Task: estimate the r2SCAN meta-GGA result for monoclinic Y$_3$Ta$_2$NbO$_{12}$ [No. 15] (remark: without LO-TO splitting).
Answer: ω$_{max}$(Γ) 831 cm-1

Q: What does r2SCAN+U give for tetragonal LiWOF$_4$ [No. 85] (temperature: 300)?
A: The four-phonon contribution to the total scattering rate of heat-carrying phonons at 300 K (BTE, r2SCAN+U) is 25.9 % and the r2SCAN+U BTE phonon MFP at 50% thermal conductivity accumulation at 300 K is 6.3 nm.

Q: What does Boltzmann equation in r2SCAN, with Cu's mass set to 16 give for orthorhombic copper tantalum telluride (Cu$_3$TaTe$_4$) [No. 42] (temperature: 300, mass of: Cu, mass: 16.0)?
A: The relative coherence contribution to the lattice thermal conductivity at 300 K (BTE, r2SCAN, one element's mass changed) is 1.25 %, the four-phonon contribution to the total scattering rate of heat-carrying phonons at 300 K with one element's mass modified (BTE, r2SCAN) is 13.5 %, the Λ$_{50}$ at 300 K (phonon BTE, r2SCAN, mass of one element changed) is 84.6 nm, the κ$_{ph}$,a (300 K, r2SCAN BTE, modified mass for one atomic species) is 4.15 W/mK, the b-direction κ$_{ph}$ at 300 K from the Peierls–Boltzmann equation at the r²SCAN level, with one element assigned a different atomic mass is 4.41 W/mK and the r²SCAN Boltzmann transport lattice thermal conductivity κ$_{lat}$ along c at 300 K with an artificial mass for one element is 2.44 W/mK.

Q: What does r2SCAN+U give for monoclinic GaCrVO$_4$F [No. 12]?
A: The total magnetic moment per atom is 0.00 μB/atom.

Q: What does r2SCAN+rVV10 give for monoclinic GeAs$_2$Te$_4$ [No. 12]?
A: The K$_0$ is 29 GPa.

Q: What does HSE06 with spin-orbit coupling where it matters, averaged at 300 K give for hexagonal WMoSe$_4$ [No. 187] (carriers: holes)?
A: The direction-averaged hole mass from HSE06 is 0.54 mₑ.

Task: estimate the Boltzmann equation in r2SCAN+rVV10 result for rhombohedral YInTeSe [No. 160] (temperature: 300).
Answer: directionally averaged lattice thermal conductivity κ$_L$ at 300 K from the r2SCAN phonon BTE 1.12 W/mK, worst-direction phonon thermal conductivity k$_{ph}$ at 300 K (Boltzmann transport, r2SCAN) 0.80 W/mK, r2SCAN Boltzmann-transport lattice thermal conductivity anisotropy (highest/lowest direction) at 300 K 1.60, mean ratio of phonon line width to phonon frequency at 300 K (DFT-BTE, r2SCAN) 3.70 % and proportion of κ$_L$ due to wave-like phonon tunnelling at 300 K (Boltzmann equation, r2SCAN) 7.77 %

Q: What does r2SCAN+U give for MgNiMnF6 [P-421m]?
A: The maximum magnetic moment on an individual atom is 4.23 μB, the volume magnetization μ$_{0M}$ is 0.00 T and the FM stabilisation energy against the most favourable competing order is -8 meV per magnetic atom.

Q: What does r2SCAN+U give for orthorhombic sodium cuprate(III) (NaCuO$_2$) [No. 38]?
A: The average volume per atom is 11.6 A^3/atom.
When NaCuO2 (C2/m) is measured, the volume is 11.44 Å³/atom (diffraction).

Q: What does r2SCAN+U give for the (211) surface of cubic Ba$_2$PtTiO$_6$ [No. 225]?
A: The surface energy σ is 1.24 J/m2.

Task: estimate the r2SCAN+rVV10 result for rhombohedral LiMoO$_3$ [No. 161].
Answer: theoretical density 4.94 g/cm^3, E$_{compound}$ − E$_{competing}$ phases 54 meV/atom, crystal binding energy relative to isolated atoms 5.46 eV atom⁻¹ and electronic density of states at the Fermi level N(E$_F$) 0.29 per eV per atom

Task: estimate the r2SCAN meta-GGA result for trigonal Au$_4$Cd$_3$Zn [No. 164].
Answer: K$_0$ 100 GPa